## CoNiSi4 (space group #123)
PBEsol results
phonon-limited in-plane resistivity ρ_ab at 300 K: 6.613 uOhm cm
phonon-limited resistivity along the c axis at 300 K: 7.910 uOhm cm
electron-phonon coupling constant λ: 0.217
mean free path l_e of conduction electrons at 300 K: 21.88 nm

## Nb2VCN2 (space group #187)
r²SCAN results
phonon-limited in-plane resistivity ρ_ab at 300 K: 13.52 uOhm cm
phonon-limited resistivity along the c axis at 300 K: 94.19 uOhm cm
electron-phonon coupling constant λ: 0.258
mean free path l_e of conduction electrons at 300 K: 8.314 nm

## TaSb2 (space group I4/mcm)
PBEsol results
phonon-limited in-plane resistivity ρ_ab at 300 K: 40.71 uOhm cm
phonon-limited resistivity along the c axis at 300 K: 27.98 uOhm cm
electron-phonon coupling constant λ: 0.555
mean free path l_e of conduction electrons at 300 K: 4.345 nm

## Zr2CN (space group P4/mmm)
r²SCAN results
phonon-limited in-plane resistivity ρ_ab at 300 K: 15.39 uOhm cm
phonon-limited resistivity along the c axis at 300 K: 13.23 uOhm cm
electron-phonon coupling constant λ: 0.496
mean free path l_e of conduction electrons at 300 K: 8.504 nm

## Zr2Ni (space group #140)
PBEsol results
phonon-limited in-plane resistivity ρ_ab at 300 K: 63.02 uOhm cm
phonon-limited resistivity along the c axis at 300 K: 72.25 uOhm cm
electron-phonon coupling constant λ: 0.727
mean free path l_e of conduction electrons at 300 K: 2.305 nm

## NiAs-type IrSn (space group #194)
PBEsol results
remark: doubtful
phonon-limited in-plane resistivity ρ_ab at 300 K: 7.909 uOhm cm
phonon-limited resistivity along the c axis at 300 K: 17.27 uOhm cm
electron-phonon coupling constant λ: 0.338
mean free path l_e of conduction electrons at 300 K: 12.12 nm

## hcp elemental sodium
r²SCAN results
phonon-limited in-plane resistivity ρ_ab at 300 K: 2.826 uOhm cm
phonon-limited resistivity along the c axis at 300 K: 3.142 uOhm cm
electron-phonon coupling constant λ: 0.167
mean free path l_e of conduction electrons at 300 K: 48.87 nm
lab value: Na (Im-3m): resistivity = 4.76 μΩ cm (298 K), resistivity = 4.77 μΩ cm (polycrystal, 293 K, handbook value), electron–phonon coupling constant = 0.16 (empirical, from tunnelling, Tc and specific heat)

## Hf2Au (space group I4/mmm), +0.8% biaxial strain in the (001) plane
PBEsol results
phonon-limited in-plane resistivity ρ_ab at 300 K: 29.81 uOhm cm
phonon-limited resistivity along the c axis at 300 K: 31.79 uOhm cm
electron-phonon coupling constant λ: 0.345
mean free path l_e of conduction electrons at 300 K: 7.644 nm

## CsCl-type MgLa, +2% uniaxial deformation along [001], cell otherwise fixed
PBEsol results
phonon-limited in-plane resistivity ρ_ab at 300 K: 44.11 uOhm cm
phonon-limited resistivity along the c axis at 300 K: 43.37 uOhm cm
electron-phonon coupling constant λ: 0.519
mean free path l_e of conduction electrons at 300 K: 3.636 nm

## Li3Al2 (space group #166), lattice parameters set to Li3In2 values
PBEsol results
phonon-limited in-plane resistivity ρ_ab at 300 K: 16.60 uOhm cm
phonon-limited resistivity along the c axis at 300 K: 20.19 uOhm cm
electron-phonon coupling constant λ: 0.361
mean free path l_e of conduction electrons at 300 K: 10.91 nm

## α-NbPd3
PBEsol results
phonon-limited in-plane resistivity ρ_ab at 300 K: 10.94 uOhm cm
phonon-limited resistivity along the c axis at 300 K: 18.37 uOhm cm
electron-phonon coupling constant λ: 0.233
mean free path l_e of conduction electrons at 300 K: 12.11 nm

## dhcp metallic silver, initially P63/mmc
r²SCAN results
phonon-limited in-plane resistivity ρ_ab at 300 K: 1.918 uOhm cm
phonon-limited resistivity along the c axis at 300 K: 1.916 uOhm cm
electron-phonon coupling constant λ: 0.150
mean free path l_e of conduction electrons at 300 K: 46.07 nm
lab value: Ag (Fm-3m): resistivity = 1.63 μΩ cm (bulk), resistivity = 1.62 μΩ cm (bulk), electron–phonon coupling constant = 0.13 (recommended thermodynamic lambda)